First-principles data

Task: estimate the r²SCAN result for V5Ge (space group Cmmm) (at 15 GPa).
Answer: volume 12.5 Å³/atom

Q: What does GGA-PBEsol give for the magnesium tantalum carbide MgTa3C (space group Pm-3m)?
A: The volume is 15.9 Å³/atom.

Q: What does HSEsol give for SnGeSe4 (space group Cmmm)?
A: The volume is 24.8 Å³/atom.

Task: estimate the GGA-PBEsol result for Pb2CGe (space group R3m).
Answer: volume 24.7 Å³/atom

Q: What does r²SCAN give for InAu2AsS4 (space group P1)?
A: The volume is 26.3 Å³/atom.

Task: estimate the r2SCAN+rVV10 result for Sn2SeS (space group Pmc21).
Answer: volume 26.0 Å³/atom

Q: What does PET-OMat-S (machine-learned potential) give for the cobalt aluminum silicide Co2AlSi2 (space group P-3m1) (+2% biaxial strain in the (0001) plane)?
A: The volume is 12.8 Å³/atom.

Task: estimate the rVV10 result for Rb2ZrCl6 (rubidium hexachlorozirconate) (space group R-3).
Answer: volume 28.4 Å³/atom
In the lab, Rb2ZrCl6 (Fm-3m) shows a volume of 29.29 Å³/atom (diffraction).

Task: estimate the optPBE-vdW result for ZnCdS2 (space group I-42d).
Answer: volume 23.2 Å³/atom

Task: estimate the PET-MAD-S 1.6 (machine-learned potential) result for the sodium gold fluoride NaAuF2 (space group R-3m).
Answer: volume 14.8 Å³/atom

Task: estimate the PET-OMat-S (machine-learned potential) result for ReO3 (rhenium trioxide) (space group P6322).
Answer: volume 11.8 Å³/atom
In the lab, ReO3 (Pm-3m) shows a volume of 13.02 Å³/atom (diffraction).

Task: estimate the r²SCAN result for NbRuNiAl intermetallic (space group P4mm).
Answer: volume 13.9 Å³/atom

Task: estimate the BEEF-vdW result for MnP-type nickel monosilicide (space group Pnma) (-2% uniaxial strain along [001]).
Answer: volume 12.2 Å³/atom
In the lab, unstrained NiSi (Pnma) shows a volume of 12.10 Å³/atom (diffraction).

Task: estimate the HSE result for TaNbW2Mo8 intermetallic (space group P-1).
Answer: volume 15.8 Å³/atom

Q: What does HSE06+D3(BJ) give for Pt3TeS5 (space group Cm) (-3% uniaxial strain along [010])?
A: The volume is 18.3 Å³/atom.

Q: What does PET-MAD-S 1.6 (machine-learned potential) give for the tin germanide Sn3Ge5 (space group P-4m2) (-0.75% biaxial strain in the (110) plane)?
A: The volume is 27.3 Å³/atom.

Q: What does PET-MAD-S 1.6 (machine-learned potential) give for the francium potassium fluoride FrK3F4 (space group Cmmm)?
A: The volume is 22.2 Å³/atom.

Q: What does GGA-PBEsol give for the calcium tantalum niobium nitride Ca4TaNbN6 (space group C2)?
A: The volume is 15.1 Å³/atom.

Q: What does HSE give for Ba2SrIn (space group P4mm)?
A: The volume is 50.4 Å³/atom.

Q: What does GGA-PBEsol give for the lanthanum gold oxide LaAuO2 (space group R-3m) (at 4 GPa)?
A: The volume is 18.3 Å³/atom.

Q: What does r²SCAN give for L12 TiIr3 (+1% biaxial strain in the (111) plane)?
A: The volume is 14.5 Å³/atom.
Measurements on unstrained TiIr3 (Pm-3m) find a volume of 14.36 Å³/atom (diffraction).

Q: What does r²SCAN give for RbCd4P2As (space group R-3m) (+0.5% biaxial strain in the (0001) plane)?
A: The volume is 26.2 Å³/atom.

Q: What does GGA-PBEsol give for chalcopyrite cadmium tin arsenide (space group I-42d) (-0.5% biaxial strain in the (100) plane)?
A: The volume is 27.8 Å³/atom.

Q: What does BEEF-vdW give for Fr2CsRbPt2H4 (space group Amm2)?
A: The volume is 28.4 Å³/atom.